1. cubic copper(331) surface [Fm-3m], unreconstructed (111) vicinal: RPBE on rescaled PBEsol geometries (remark: not checked against measurements) work function Φ 4.24 eV [expt.: Cu (Fm-3m): work function 4.5 eV (photoelectric)]
2. cubic Mo-Al compound Mo3Al(211) surface [Pm-3n], outer planes as cut: Al2Mo2/Mo2/Mo2/Al2Mo2 at depths of 0.0/0.5/1.5/2.0 Å: RPBE//rev-vdW-DF2 (remark: not checked against measurements) work function Φ 3.77 eV
3. TaC [Fm-3m], (100) surface, 15.6 Å slab, relaxed in the 1×1 cell, cut between atomic planes 2.23 Å apart, with Ta and C outermost on both sides: DFT (r2SCAN) work function Φ 3.58 eV [expt.: TaC (Fm-3m): work function 3.93 eV (298 K)]
4. tetragonal molybdenum disilicide(102) surface [I4/mmm], outer planes as cut: Mo/Si/Si/Mo at depths of 0.0/0.4/0.8/1.2 Å, axes: 3.2 × 3.2 × 7.9 Å: optB88-vdW//rev-vdW-DF2 (remark: not checked against measurements) work function Φ 4.28 eV [expt.: MoSi2 (I4/mmm): work function 4.73 eV]
5. cubic ruthenium aluminide(111) surface [Pm-3m], outer planes as cut: Al/Ru/Al/Ru at depths of 0.0/0.9/1.7/2.6 Å: optB88-vdW//rev-vdW-DF2 (remark: not checked against measurements) work function Φ 4.68 eV
6. 1 ML pseudomorphic W/Ta(110): r2SCAN+rVV10 (remark: the added element's arrangement is assumed) work function Φ 4.83 eV
7. TaSi2 [P6422], (10-11) surface, outer planes as cut: Ta/TaSi/Si/Si at depths of 0.0/0.6/1.1/1.7 Å: optB88-vdW//rev-vdW-DF2 (remark: not checked against measurements) work function Φ 3.97 eV [expt.: TaSi2 (P6422): work function 4.75 eV]
8. orthorhombic titanium monosilicide(001) surface [Pnma], outer planes as cut: Ti/Si/Si/Ti at depths of 0.0/0.1/1.1/1.2 Å, axes: 6.5 × 3.6 × 5.0 Å: optB88-vdW//rev-vdW-DF2 (remark: not checked against measurements) work function Φ 4.21 eV
9. hexagonal vanadium disilicide(11-22) surface [P6222], outer planes as cut: VSi2/Si/VSi/VSi2 at depths of 0.0/1.2/1.3/1.6 Å: r2SCAN+rVV10//rev-vdW-DF2 (remark: not checked against measurements) work function Φ 4.56 eV [expt.: VSi2 (P6222): work function 3.2 eV (298 K)]
10. 1 ML pseudomorphic W/Mo(110): RPBE (remark: the added element's arrangement is assumed) work function Φ 4.73 eV
11. cubic cobalt disilicide(221) surface [Fm-3m], outer planes as cut: Si2/Co/Si2/Co at depths of 0.0/0.4/0.9/1.3 Å: RPBE//rev-vdW-DF2 (remark: not checked against measurements) work function Φ 4.97 eV [expt.: CoSi2 (Fm-3m): work function 4.62 eV (polycrystal)]
12. cubic cobalt monosilicide(301) surface [P213], outer planes as cut: Co/Si/Si/Si2 at depths of 0.0/0.3/0.4/0.6 Å: optB88-vdW//rev-vdW-DF2 (remark: not checked against measurements) work function Φ 4.80 eV [expt.: CoSi (P213): work function 4.87 eV (polycrystal)]
13. hexagonal ruthenium(01-14) surface [P63/mmc], unreconstructed (0001) vicinal: LDA on rescaled PBEsol geometries (remark: not checked against measurements) work function Φ 4.87 eV [expt.: Ru (hcp, P63/mmc): work function 4.71 eV (298 K)]
14. orthorhombic platinum silicide(111) surface [Pnma], outer planes as cut: Si/Pt/Si/Si at depths of 0.0/0.3/0.4/0.5 Å, axes: 5.7 × 3.6 × 6.0 Å: RPBE//rev-vdW-DF2 (remark: not checked against measurements) work function Φ 4.72 eV [expt.: PtSi (Pnma): work function 5.4 eV (300 K)]
15. hexagonal palladium silicide(10-10) surface [P-62m], outer planes as cut: Pd/Pd2Si/Pd/Si at depths of 0.0/1.5/3.0/3.4 Å: rev-vdW-DF2 (remark: not checked against measurements) work function Φ 4.61 eV [expt.: Pd2Si (P-62m): work function 5.1 eV]
16. orthorhombic dinickel silicide(111) surface [Pnma], outer planes as cut: Ni2/Si/Si/Ni at depths of 0.0/0.2/0.4/1.0 Å, axes: 5.0 × 3.7 × 7.0 Å: RPBE//rev-vdW-DF2 (remark: not checked against measurements) work function Φ 4.49 eV [expt.: Ni2Si (Pnma): work function 4.9 eV]